Simulation summary

Compound; Space group; System; Method; Remark; Result; experimental value
LaHfGe3; P63/mmc; -; DFT (PBEsol); -; bulk modulus 99 GPa; -
VMoC; P3m1, No. 156; (11-20) surface, thickness t = 4.4 Å; DFT (r2SCAN); -; density of states within about 0.2 eV of the Fermi level 0.863 states/eV per atom; -
HfZrCoAs; P21/m; (100) surface, 9.9 Å film; mBEEF; -; calculated band gap 0.00 eV; -
Mg2La3Ag; C2/m; Y substituting for La (next to 4 Ag, 6 La and 4 Mg), 1 in 12; r²SCAN+SOC; -; density of states within about 0.4 eV of the Fermi level 0.960 states/eV per atom; -
Ba5Sr4Mg; P4/mmm; (110) surface, 9.2 Å film; hybrid DFT (HSE06); doubtful: it includes the strain energy of another functional's geometry; surface energy 0.33 J/m2; -
Li2Nb2Se3S; P3m1, No. 156; (11-20) surface, thickness t = 8.6 Å; DFT (r2SCAN); -; ionization energy 4.47 eV; -
HfTa2MoC4; I-4m2; -; DFT (LDA); -; density of states within about 0.4 eV of the Fermi level 0.391 states/eV per atom; -
ordered Mg0.5Zn0.5Sc; P4mm, No. 99; substitutional gallium on the zinc site, 1 out of 8; DFT (r2SCAN); -; substitution energy -0.47 eV; -
Co3Ni2Ag; P-6m2, No. 187; (11-20) surface, thickness t = 7.6 Å; DFT (r2SCAN); -; calculated band gap 0.00 eV; -
cubic antiperovskite Ca3GeO; Pm-3m; Si substituting for O, 1 in 8; hybrid DFT (HSE06); doubtful: the moment doesn't fit the electron count, so bands are partly filled on this k-mesh; "calculated widest gap near the Fermi level 0.272 eV; calculated gap between filled and empty levels 0.000 eV; net spin moment of the cell 1.25 μB; largest spin moment on one atom 0.327 μB"; undoped Ca3GeO (Imma): band gap 0.8 eV (powder, diffuse reflectance)
HfTi5Ga6; Immm; (001) surface, 17.9 Å film; SevenNet-0 (machine-learned potential); -; surface energy 1.60 J/m2; -
ZrCuSn; P-6m2, No. 187; -; HISS; -; density of states within about 0.2 eV of the Fermi level 0.351 states/eV per atom; -
AgIn5; Cmmm, No. 65; (010) surface, thickness t = 6.5 Å; r²SCAN+D3(BJ); -; density of states within about 0.2 eV of the Fermi level 0.660 states/eV per atom; -
ZrTaSi; -; (001) film, about 7 Å thick (on the ordered crystal's own axes), with Ti for the outermost Zr; HSE03+SOC; -; work function 3.83 eV; -
YNbN2O; Pmc21, No. 26; (010) surface, thickness t = 12.3 Å; DFT (PBEsol); -; calculated band gap 1.90 eV; -
Y4TeS4; P-1, No. 2; -; BEEF-vdW; -; density of states within about 0.4 eV of the Fermi level 0.394 states/eV per atom; -